1. Ru4GeSi3 in R3: PET-OMAD-S (machine-learned potential) (remark: without LO-TO splitting) ω_max(Γ) 426 cm⁻¹
2. wurtzite beryllium telluride in P63mc: DFT-PBEsol (remark: without LO-TO splitting) ω_max(Γ) 510 cm⁻¹; vs experiment: BeTe (F-43m): highest zone-centre phonon 461 cm⁻¹ (film, Raman scattering)
3. LiSbTe2 in R-3m: DFT-PBEsol (remark: without LO-TO splitting) ω_max(Γ) 215 cm⁻¹